Calculated properties

When Fe4Be23B4 in R-3m is calculated with r²SCAN (remark: the magnetic order is undecided), the largest atom-resolved magnetic moment is 0.70 μB, the spontaneous magnetization is 0.05 T, the unsigned degree of spin polarisation at E_F is 2 % and the energy advantage of parallel spin alignment over the best alternative arrangement is 1 meV per magnetic atom. When yttrium manganese telluride (Y6MnTe2) in No. 189 (double counting: fixed, bands: r2scan, kelvin: 600) is calculated with r²SCAN+DMFT at 600 K with a fixed double counting, paramagnetic, the DMFT gap in the paramagnetic phase is 0.0 eV, the effective mass enhancement from dynamical mean-field theory is 1.42, the Sommerfeld coefficient γ per formula unit from DMFT is 31.9 mJ/(mol K²), the long-time μ_loc (DMFT) is 1.57 μB and the instantaneous local moment from dynamical mean-field theory is 2.61 μB. When ordered FeGa0.5Al0.5 in No. 47 is calculated with r²SCAN, the formation energy is -0.13 eV atom⁻¹. When tantalum selenide (Ta2Se5) in No. 11 is calculated with r²SCAN+rVV10, the volume per atom is 22.1 A^3/atom. When K2CuMn2S4H in No. 26 is calculated with HSE06, the calculated band gap is 2.89 eV. We ran r²SCAN+rVV10 on potassium copper sulfide (KCuS) in No. 62 and found that its formation energy is -0.83 eV atom⁻¹. When a (100)-oriented LiPN2 surface in No. 122 is calculated with r²SCAN, the surface energy γ is 2.34 J/m². When K5Ga2O8N in No. 190 is calculated with r²SCAN, the net spin moment is 0.00 Bohr magnetons per atom. When thorium gallium phosphide (Th3Ga2P2) in No. 166 is calculated with the RPA on the bulk modulus (on r²SCAN's orbitals), the RPA bulk modulus is 116 GPa. When the (10-11) face of titanium manganese carbide (Ti3Mn2C) in No. 155 is calculated with r²SCAN, the surface energy γ is 2.14 J/m². When copper manganese chromium oxide (CuMn3CrO8) in No. 160 is calculated with r²SCAN+U, the net spin moment is 0.92 Bohr magnetons per atom. When RuCrSbO7 in No. 7 is calculated with r²SCAN+U+rVV10, the largest atom-resolved magnetic moment is 2.28 μB, the spontaneous magnetization is 0.28 T, the unsigned degree of spin polarisation at E_F is 68 % and the energy advantage of parallel spin alignment over the best alternative arrangement is -24 meV per magnetic atom. When molybdenum iron carbide (MoFeC) in No. 33 is calculated with r²SCAN, the formation energy is 0.13 eV atom⁻¹. When lanthanum oxide (La2O3) in No. 60 is calculated with r²SCAN, the volume per atom is 17.2 A^3/atom. In the lab, La2O3 (Ia-3) shows a volume of 18.62 Å³/atom (diffraction). When copper vanadium selenide (CuV3Se6) in No. 2 is calculated with r²SCAN, the formation energy is -0.80 eV atom⁻¹. We ran r²SCAN on indium vanadium molybdenum fluoride (InVMoF6) in No. 46 and found that its volume per atom is 17.6 A^3/atom.